First-principles data

Formula; Symmetry; Case; Functional; Remark; Result; measured
Fe2CoNiB4; Pm; -; DFT-PBE; -; magnetic moment 0.17 μB per atom; -
β-PbF2; -; +2.4% biaxial strain in the (001) plane, other dimensions held; DFT-PBE; -; electron effective mass 0.71 electron masses; -
hexagonal LiRu6P4; P-6m2, hexagonal; -; DFT-PBE; -; volume 13.6 Å³ per atom; -
trigonal ordered Sn0.75Si0.25; P3m1, trigonal; -2.25% uniaxial strain along [0001], other dimensions held; DFT-PBEsol; -; "mean distance to the nearest neighbour 2.637 Å; shortest distance from Si to its first shell of neighbours 2.576 Å; longest distance from Si to its first shell of neighbours 2.652 Å"; -
L12 NiAu3; -; +3% uniaxial strain along [110], other dimensions held; RPBE; doubtful; "density of states within about 0.2 eV of the Fermi level 0.659 states/eV per atom; mean Fermi velocity 4.658 10⁵ m/s"; -
t-ZrO2; -; -; DFT (LDA); doubtful: it includes the strain energy of another functional's geometry; formation energy -3.82 eV per atom; ZrO2 (monoclinic, P21/c): formation enthalpy = -258.5 kcal/mol (298 K)
MoSeTe; -; two-dimensional crystal, +1.5% biaxial strain in its plane; DFT-PBEsol; -; "energy relative to the unstrained cell 5.428 meV/atom; mean in-plane stress, positive in tension 1.835 N/m"; -
tetragonal AlPO4; I-4, tetragonal; +2.4% uniaxial strain along [110], other dimensions held; DFT-PBEsol; -; electron effective mass 0.57 electron masses; -
NbWTiVO8; Cm; -; HSEsol; -; calculated band gap 0.00 eV; -
trigonal NbMoCN; P3m1, trigonal; -; SevenNet-l3i5 (machine-learned potential); -; formation energy -0.21 eV per atom; -
body-centered cubic Mo; -; -; RPBE; -; "density of states within about 0.2 eV of the Fermi level 0.630 states/eV per atom; mean Fermi velocity 7.754 10⁵ m/s; shear modulus (Hill average) 117.8 GPa; Young's modulus (Hill average) 306.7 GPa; elastic constant C11 455.8 GPa; elastic constant C12 159.4 GPa"; shear modulus = 120 GPa (bcc), Young's modulus = 331 GPa (wire), C11 = 460 GPa (bcc), C12 = 172.4 GPa (single crystal, 298 K, adiabatic)
rhombohedral ordered CoGe0.25Si0.75; R3, rhombohedral; at 6 GPa; PBE+SOC; -; calculated band gap 0.00 eV; -
tetragonal Mn2GaAlSn2; P4mm, tetragonal; -; WC; -; calculated band gap 0.00 eV; -
tetragonal LaTiO2S; P4/mmm, tetragonal; at 2 GPa; DFT-PBE; -; "lattice constant a 3.987 Å; lattice constant c 4.755 Å; density 5.511 g/cm³; mean distance to the nearest neighbour 2.235 Å; shortest distance from La to its first shell of neighbours 2.819 Å; longest distance from La to its first shell of neighbours 3.102 Å"; -
Cd3S2Se; P3m1; -0.75% biaxial strain in the (0001) plane; DFT-PBE; -; electron effective mass 0.10 electron masses; -
monoclinic Sn2Ge2SSe3; Pm, monoclinic; at 2 GPa; PBE0@PBE; -; calculated smallest direct gap 1.729 eV; -
trigonal MoSiC2; P3m1, trigonal; -; PET-OMat-S (machine-learned potential); -; "shear modulus (Hill average) 65.72 GPa; Young's modulus (Hill average) 178.2 GPa; elastic constant C11 298.4 GPa; elastic constant C12 148.5 GPa; elastic constant C13 142.9 GPa; elastic constant C33 398.9 GPa"; -
trigonal ZrSiC2; P3m1, trigonal; -; PET-OMat-S+D3(BJ) (machine-learned potential); -; formation energy -0.04 eV per atom; -
NbWGeSi3; Cm; -; LAK; -; density of states within about 0.2 eV of the Fermi level 0.241 states/eV per atom; -
rhombohedral KLiTa2O6; R3, rhombohedral; +1% uniaxial strain along [0001]; SevenNet-l3i5 (machine-learned potential); -; "energy relative to the unstrained cell 0.717 meV/atom; uniaxial stress, positive in tension 1.792 GPa"; -
anatase TiO2; -; -; DFT-PBEsol; without LO-TO splitting; highest zone-center phonon 622 cm⁻¹; highest zone-centre phonon = 639 cm⁻¹ (anatase, powder, Raman)
hexagonal CuIn2SnO6; P-6m2, hexagonal; -; revPBE; doubtful; spin polarisation near the Fermi level 56.80 %; -
PTeAsSe2; -; two-dimensional crystal, +6% uniaxial strain in its plane, at right angles to a shortest lattice vector, other dimensions held; LAK; doubtful; electron affinity 4.58 eV; -
Mg3Cd2ZnSe6; P1; P1 order with 60% unlike pairs; DFT-PBEsol; -; "density 4.429 g/cm³; mean distance to the nearest neighbour 2.532 Å; lattice constant a 8.027 Å; lattice constant b 8.422 Å; lattice constant c 10.82 Å"; -
ZrPdSn; F-43m; -; DFT-PBEsol; -; "lowest optical phonon at the zone centre (negative if imaginary) 176.3 cm⁻¹; birefringence (extraordinary less ordinary index) 0.000"; -
cubic Si3Fe; Fm-3m, cubic; -; DFT-PBE; -; calculated band gap 0.00 eV; -
LuNiFeO4; R3m; +1.2% biaxial strain in the (0001) plane; PET-OMat-S (machine-learned potential); -; "energy relative to the unstrained cell 2.626 meV/atom; mean in-plane stress, positive in tension 2.795 GPa"; -
trigonal CrMoN2; P-3m1, trigonal; at 2 GPa; DFT-PBE; doubtful; "lattice constant a 2.789 Å; lattice constant c 5.391 Å; density 8.048 g/cm³; mean distance to the nearest neighbour 2.069 Å; shortest distance from N to its first shell of neighbours 2.037 Å; longest distance from N to its first shell of neighbours 2.165 Å"; -
delafossite CuRhO2; R-3m, rhombohedral; +0.8% uniaxial strain along [1-100]; DFT (r2SCAN); -; "energy relative to the unstrained cell 0.344 meV/atom; uniaxial stress, positive in tension 1.333 GPa"; -
tetragonal ordered Mg0.5Zn0.5O; P4/mmm, tetragonal; +2% uniaxial strain along [100], other dimensions held; DFT (LDA); doubtful; hole mass (harmonic mean over directions) 0.735 m_e; -
cubic Mg4ZrN4; P-43m, cubic; -; DFT-PBEsol; -; calculated band gap 2.49 eV; -
TiTaC2; Pmmn; -; DFT-PBEsol; -; volume 10.5 Å³ per atom; -